First-principles data

tetragonal Cd2BaAs2 (space group No. 139) by r2SCAN → cell volume per atom 26.6 A^3/atom
Pb2BiNbO6 (space group R3) by HSE06 → cell volume per atom 16.4 A^3/atom
monoclinic ordered Sr0.5Ca0.5AgBi (space group No. 11) by PBEsol → cell volume per atom 27.2 A^3/atom
MgOsSi (space group P4/nmm) by PBE → cell volume per atom 17.1 A^3/atom
TlSc2Ga3O9 (space group P63cm) by r2SCAN → cell volume per atom 11.3 A^3/atom
hexagonal Al2NiLi (space group No. 194) by r2SCAN → cell volume per atom 13.8 A^3/atom
cubic RuNb7 (space group No. 229) by PBE → cell volume per atom 17.4 A^3/atom
monoclinic Ga2Si2O7 (space group No. 12) by HSE06 → cell volume per atom 10.4 A^3/atom
rhombohedral AlMg2C (space group No. 166), spin polarisation off by r2SCAN+rVV10 → cell volume per atom 16.1 A^3/atom
rhombohedral ThCa2As2Br2 (space group No. 166) by r2SCAN+rVV10 → cell volume per atom 29.4 A^3/atom
trigonal BPH2 (space group No. 156) by r2SCAN+rVV10 → cell volume per atom 10.8 A^3/atom
tetragonal hafnium silicate (space group No. 141) by r2SCAN → cell volume per atom 10.8 A^3/atom; vs experiment: volume = 10.73 Å³/atom (diffraction)
K2Nb2O5 (space group P4/mmm) by r2SCAN → cell volume per atom 14.2 A^3/atom
matlockite-type lead fluorobromide by r2SCAN+rVV10 → cell volume per atom 21.9 A^3/atom; vs experiment: volume = 22.10 Å³/atom (diffraction)
rhombohedral Nb2HTe4 (space group No. 160) by PBE → cell volume per atom 24.8 A^3/atom
hexagonal Al2CoZr6 (space group No. 189) by PBEsol → cell volume per atom 19.5 A^3/atom